We ran r2SCAN meta-GGA on Al1 As2 Ga4 P3 [R3m] (-3% biaxial strain in the (10-10) plane) and found that its total (electronic + ionic) dielectric constant is 11.3.
When Hg1 Mg1 S3 Zn1 [Imm2] is calculated with r2SCAN meta-GGA, the total (electronic + ionic) dielectric constant is 11.7.
When SrYAgSe3 [Cmcm] is calculated with DFT (PBEsol), the total (electronic + ionic) dielectric constant is 18.0.
When Mg2 O4 Si1 [P-3m1] (+1.2% uniaxial strain along [11-20]) is calculated with r2SCAN meta-GGA, the total (electronic + ionic) dielectric constant is 7.7. Experiment gives unstrained Mg2 O4 Si1 (forsterite, Pnma) a static permittivity of 6.2 (298 K).
When Nb2 O6 Sr1 [C2/m] is calculated with r2SCAN meta-GGA, the total (electronic + ionic) dielectric constant is 14.6. Measurements on Nb2 O6 Sr1 (P21/c) find a static permittivity of 20.1 (ceramic, at microwave frequency).
When H3 Li1 Mg1 [R3c] (+1.5% shear strain between [11-20] and [1-100]) is calculated with DFT (PBEsol), the total (electronic + ionic) dielectric constant is 10.7.
We ran DFT (PBEsol) on B1 C4 Li1 N4 [P-43m] and found that its total (electronic + ionic) dielectric constant is 2.8.
When Mg5 S1 Se4 [I4/mmm] (-0.75% biaxial strain in the (001) plane) is calculated with r2SCAN meta-GGA, the total (electronic + ionic) dielectric constant is 17.1.
When Cs1 Li1 S2 Zn1 [I-4m2] is calculated with r2SCAN+D3(BJ), the total (electronic + ionic) dielectric constant is 8.5.
When Ca1 F6 Pb1 [Fm-3m] (at 2 GPa) is calculated with BLYP, the total (electronic + ionic) dielectric constant is 5.6.
We ran DFT-LDA on Ag1 F6 K1 [R-3m] (at 4.5 GPa) and found that its total (electronic + ionic) dielectric constant is 5.3.
When Ge1 O2 [P2_1/c] is calculated with r2SCAN meta-GGA, the total (electronic + ionic) dielectric constant is 5.2. In experiments on Ge1 O2 (P42/mnm), the static permittivity is 14.5 (single crystal, in the basal plane, infrared reflectance).
We ran DFT (PBEsol) on I2 O1 Sr2 [Ibam] (+2% biaxial strain in the (100) plane) and found that its total (electronic + ionic) dielectric constant is 10.9.
We ran r2SCAN meta-GGA on CsCaH2F [P4/mmm] and found that its total (electronic + ionic) dielectric constant is 8.2.
When Ga2Hf2O7 [C2/m] is calculated with DFT (PBEsol), the total (electronic + ionic) dielectric constant is 20.6.
When Al1 Cd2 N1 O2 [Cmc2_1] is calculated with r2SCAN meta-GGA (remark: doubtful), the total (electronic + ionic) dielectric constant is 10.0.